{"compound": "K3BiCl6", "space_group": "Fm-3m, cubic", "method": "r2SCAN meta-GGA", "volume [Å³/atom]": 35}
{"compound": "Ni5V2Ge5", "space_group": "Cmcm", "method": "DFT (PBE)", "volume [Å³/atom]": 13}
{"compound": "HfSnO4", "space_group": "Cmmm, orthorhombic", "system": "at 7.5 GPa", "method": "WC", "volume [Å³/atom]": 12}
{"compound": "ferroelectric orthorhombic hafnia", "system": "at 10 GPa", "measured": "HfO2 (P21/c) at ambient pressure: volume 11.53 Å³/atom (diffraction)", "method": "MACE-MPA-0 (machine-learned potential)", "volume [Å³/atom]": 11}
{"compound": "GeHfO4", "space_group": "F-43m, cubic", "measured": "GeHfO4 (I41/a): volume 10.34 Å³/atom (diffraction)", "method": "revPBE", "volume [Å³/atom]": 26}
{"compound": "rock-salt titanium carbide", "space_group": "Fm-3m, cubic", "measured": "volume 10.13 Å³/atom (diffraction)", "method": "PW91", "volume [Å³/atom]": 10}
{"compound": "V2Ni", "space_group": "Fm-3m, cubic", "method": "DFT (PBE)", "volume [Å³/atom]": 15}
{"compound": "K3InCl6", "space_group": "Fm-3m, cubic", "measured": "K3InCl6 (P21/c): volume 27.65 Å³/atom (295 K, diffraction)", "method": "DFT-LDA", "volume [Å³/atom]": 29}
{"compound": "FeNiSi2", "space_group": "P21", "method": "SevenNet-0 (machine-learned potential)", "volume [Å³/atom]": 11}
{"compound": "GeSi2N4", "space_group": "P2_1/m, monoclinic", "system": "+2% biaxial strain in the (001) plane", "method": "GFN1-xTB (tight binding)", "volume [Å³/atom]": 12}
{"compound": "PtNiSi2", "space_group": "Pmc21", "method": "DFT (PBE)", "volume [Å³/atom]": 14}
{"compound": "Ti2V2Si3Pd", "space_group": "Pmmm, orthorhombic", "method": "DFT (PBEsol)", "volume [Å³/atom]": 14}
{"compound": "ordered Mg0.25Zn0.75O", "space_group": "P3m1, trigonal", "system": "-3% uniaxial strain along [0001]", "method": "rigid-ion Morse (force field)", "volume [Å³/atom]": 12}
{"compound": "W2As3", "space_group": "C2/m, monoclinic", "system": "+1.6% uniaxial strain along [100]", "method": "PET-OMat-S (machine-learned potential)", "volume [Å³/atom]": 18}
{"compound": "tetragonal perovskite BTO", "system": "+1.6% biaxial strain in the (100) plane", "measured": "unstrained BaTiO3 (P4mm): volume 12.85 Å³/atom (diffraction)", "method": "r2SCAN+D3(BJ)", "volume [Å³/atom]": 13}
{"compound": "B2 PtMn", "space_group": "Pm-3m", "measured": "PtMn (P4/mmm): volume 14.66 Å³/atom (diffraction)", "method": "r2SCAN meta-GGA", "remark": "not the ground state", "volume [Å³/atom]": 15}
{"compound": "Dy7V4InGe12", "space_group": "P4/m, tetragonal", "method": "DFT (PBE)", "volume [Å³/atom]": 20}
{"compound": "ordered Sn0.25Ge0.5625Si0.1875", "space_group": "Cm, monoclinic", "system": "-1% biaxial strain in the (100) plane", "method": "DFT (PBE)", "volume [Å³/atom]": 26}
{"compound": "B2 PdCu", "system": "at 6 GPa", "measured": "PdCu (Pm-3m) at ambient pressure: volume 13.34 Å³/atom (diffraction)", "method": "EAM (force field)", "volume [Å³/atom]": 13}
{"compound": "gallium nitride", "space_group": "P6_3/mmc, hexagonal", "system": "at 3 GPa", "measured": "GaN (P63mc) at ambient pressure: volume 11.52 Å³/atom (diffraction)", "method": "DFT-LDA", "volume [Å³/atom]": 14}
{"compound": "HfSn3O8", "space_group": "P2/m", "method": "CHGNet 0.3.0 (machine-learned potential)", "volume [Å³/atom]": 13}
{"compound": "hafnium carbide", "space_group": "P6_3/mmc, hexagonal", "system": "at 10 GPa", "method": "CHGNet 0.3.0 (machine-learned potential)", "volume [Å³/atom]": 13}
{"compound": "ordered MoSe0.5Te1.5", "space_group": "P3m1, trigonal", "method": "DFT-LDA", "volume [Å³/atom]": 23}
{"compound": "TiV4Si3", "space_group": "I4/mcm, tetragonal", "method": "DFT (PBEsol)", "volume [Å³/atom]": 13}